Computed values

Compound & Space group & System & Method & Remark & Result & observed \\
\hline
beta-gallium(III) oxide & C2/m & -2.4% (100) biaxial strain & optB86b-vdW & - & theoretical energy gap 2.47 eV & unstrained Ga2O3 (beta, monoclinic, C2/m): band gap 4.6 eV (powder, 300 K, diffuse reflectance) \\
Pd4AuSn & C2/m & +0.75% [001] uniaxial strain & PBEsol & - & mean density of states in a window of roughly ±0.2 eV centred on EF 0.422 states/eV per atom; strain energy Es 0.339 meV per atom; applied uniaxial stress (σ > 0 for tension) 0.855 GPa & - \\
Cu2ZnSnS3Se & P1 & -1% uniaxial strain along [010] & PBEsol & - & strain energy Es 0.312 meV per atom; applied uniaxial stress (σ > 0 for tension) -0.491 GPa & - \\
Cs3RbAg2P2 & Pm & - & HSE06 & - & V/N 34.8 A^3/atom & - \\
V5Al & Cmmm & - & MS-B86bl & - & formation energy from the elements -0.11 eV per atom & - \\
Cd2HgSSe2 & P3m1 & - & r2SCAN & without LO-TO splitting & highest-frequency Γ mode without LO–TO splitting 254 1/cm & - \\
ZrVSb & I4/mmm & - & PET-MAD-S 1.6 (machine-learned potential) & - & lowest zone-center optical phonon frequency (negative if imaginary) 40.30 1/cm & - \\
W2IrCo & P4/mmm & - & r2SCAN & - & mean density of states in a window of roughly ±0.2 eV centred on EF 0.529 states/eV per atom; average electron speed at the Fermi level 5.579 10⁵ m/s; intraband plasma frequency ωp (isotropic average) 6.323 eV; Drude plasma frequency for light polarized in the basal plane 6.835 eV; c-axis Drude plasma frequency 5.148 eV; directionally averaged resistivity–mean free path product 8.552 10⁻¹⁶ Ω m² & - \\
Cd4BrCl7 & Pm & - & PET-OMAD-S+D3(BJ) (machine-learned potential) & - & V/N 23.8 A^3/atom & - \\
Ta6Cr2MoCo3 & Immm & - & HISS & - & theoretical energy gap 0.00 eV & - \\
cesium hydrosulfide (CsHS) & P21/m & - & optB88-vdW & - & V/N 29.3 A^3/atom & - \\
InGa5Te3Se3 & Cm & +1% [010] uniaxial strain & HSE06+D3(BJ) & - & V/N 26.9 A^3/atom & - \\
Fr2KLaI6 & Fm-3m & - & SCAN & doubtful: it includes the strain energy of another functional's geometry & formation energy from the elements -1.86 eV per atom & - \\
KBeSb & P63/mmc & - & PBEsol & - & me* 0.46 m_e & - \\
MgCd2Zn2S5 & Imm2 & +0.5% (001) biaxial strain & HSE06 & without LO-TO splitting & highest-frequency Γ mode without LO–TO splitting 384 1/cm & - \\
Ca4La4IrRu & I4/mmm & -0.5% (001) biaxial strain & r2SCAN & - & perpendicular strain ε⊥ along the (001) normal 0.370 % & - \\